{"compound": "trigonal ordered Mg₀.₁₂₅Cd₀.₅Zn₀.₃₇₅S", "space_group": "P3m1", "system": "uniaxial [0001] strain of +1.6%, laterally clamped", "method": "HSE06", "computed min. direct gap [eV]": 2.299}
{"compound": "rhombohedral magnesium oxide", "space_group": "R3m", "method": "PBEsol", "computed min. direct gap [eV]": 3.453, "experiment": "MgO (Fm-3m): band gap 7.8 eV"}
{"compound": "wurtz-stannite Cu₂CdSiS₄", "system": "pressurized to 2.5 GPa", "method": "HSE06", "computed min. direct gap [eV]": 2.487, "median photon energy hν for optical transitions [eV]": 7.149, "experiment": "Cu2CdSiS4 (Pmn21) at ambient pressure: optical gap 2.52 eV (at an unstated temperature, by diffuse reflectance spectroscopy)"}
{"compound": "K2LiAgPbO4", "space_group": "Cm", "system": "on the lattice of K2NaLiPbO4", "method": "PBEsol", "computed min. direct gap [eV]": 0.254}
{"compound": "MgGa2HfO6", "space_group": "R3", "system": "-1.5% uniaxial strain along [0001]", "method": "HSE06", "computed min. direct gap [eV]": 5.585, "energy relative to the unstrained structure [meV/atom]": 1.869, "uniaxial tensile stress (negative in compression) [GPa]": -3.626}
{"compound": "andalusite (Al₂SiO₅)", "system": "[100]–[001] shear strain: +3.6%", "method": "r2SCAN", "computed min. direct gap [eV]": 5.644, "experiment": "unstrained Al2SiO5 (andalusite, Pnnm): band gap 9.2 eV (300 K, normal-incidence specular reflectance)"}
{"compound": "alpha-cesium lead iodide", "space_group": "Pm-3m", "method": "GW (G0W0 from PBE)", "computed min. direct gap [eV]": 2.064}
{"compound": "monoclinic Hf₃PtS₆Se₂", "space_group": "C2/m", "method": "TM", "computed min. direct gap [eV]": 0.828}
{"compound": "trigonal Zr₂SnS₂Se₄", "space_group": "P3m1", "system": "constrained to the Zr₂TiS₂Se₄ lattice", "method": "r2SCAN", "computed min. direct gap [eV]": 0.953}
{"compound": "Ba2La2O5", "space_group": "P21/c", "system": "-0.75% biaxial strain in the (001) plane", "method": "PBE0", "remark": "doubtful: the step to a band edge, which was taken from another method's bands, may not hold here", "computed min. direct gap [eV]": 6.066}
{"compound": "monoclinic C₈H₆O₂", "space_group": "P2₁/c", "method": "HSE06+D3(BJ)", "computed min. direct gap [eV]": 3.846}
{"compound": "InSb3S2Te4", "space_group": "Pm", "system": "+2% biaxial strain in the (001) plane", "method": "evGW@r2SCAN", "computed min. direct gap [eV]": 1.001}
{"compound": "B3 zinc oxide", "system": "[110]–[001] shear strain: +2.25%", "method": "HSE06", "computed min. direct gap [eV]": 2.364, "median photon energy hν for optical transitions [eV]": 9.110, "experiment": "unstrained ZnO (zinc blende, F-43m): band gap 3.27 eV"}
{"compound": "tetragonal Nb₂Co₂GaAs", "space_group": "I-42d", "system": "constrained to the Nb₂Co₂GaSb lattice", "method": "HSE06", "computed min. direct gap [eV]": 1.077}
{"compound": "SnCd3STe3", "space_group": "P3m1", "method": "PBE0", "computed min. direct gap [eV]": 2.454}
{"compound": "monoclinic ordered CuGa₀.₅Al₀.₅SSe", "space_group": "C2", "method": "DD-RSH-CAM", "computed min. direct gap [eV]": 2.594}
{"compound": "scheelite-type barium tungstate", "space_group": "I4₁/a", "method": "LDA", "computed min. direct gap [eV]": 4.699}
{"compound": "trigonal ordered BaAl₀.₅Ga₀.₅SnH", "space_group": "P3m1", "system": "uniaxial strain ε = +2.25% along [0001]", "method": "HSE06", "computed min. direct gap [eV]": 1.026}
{"compound": "Rb2PbCl4", "space_group": "C2/m", "method": "LDA", "computed min. direct gap [eV]": 3.255}
{"compound": "Ba2Cu2ZnO2S2", "space_group": "I4/mmm", "system": "on the lattice of Sr2Cu2ZnO2S2", "method": "HLE17", "computed min. direct gap [eV]": 2.219}
{"compound": "monoclinic magnesium metagermanate", "space_group": "P2₁/m", "system": "uniaxial strain ε = +3% along [010]", "method": "HSE06+D3", "computed min. direct gap [eV]": 5.061, "energy relative to the unstrained structure [meV/atom]": 9.492, "uniaxial tensile stress (negative in compression) [GPa]": 8.391, "experiment": "unstrained MgGeO3 (Pbca): optical gap 5.68 eV (polycrystal, 295 K, diffuse reflectance)"}
{"compound": "Mg3N2", "space_group": "P-3m1", "system": "+3% biaxial strain in the (11-20) plane", "method": "r2SCANh", "computed min. direct gap [eV]": 2.702, "experiment": "unstrained Mg3N2 (anti-bixbyite, Ia-3): band gap 2.8 eV"}
{"compound": "triclinic C₂H₈ClNOSi", "space_group": "P-1", "method": "B3PW91", "computed min. direct gap [eV]": 7.101}
{"compound": "C30H36Br2N2O4", "space_group": "P-1", "method": "RS-DDH", "computed min. direct gap [eV]": 4.031}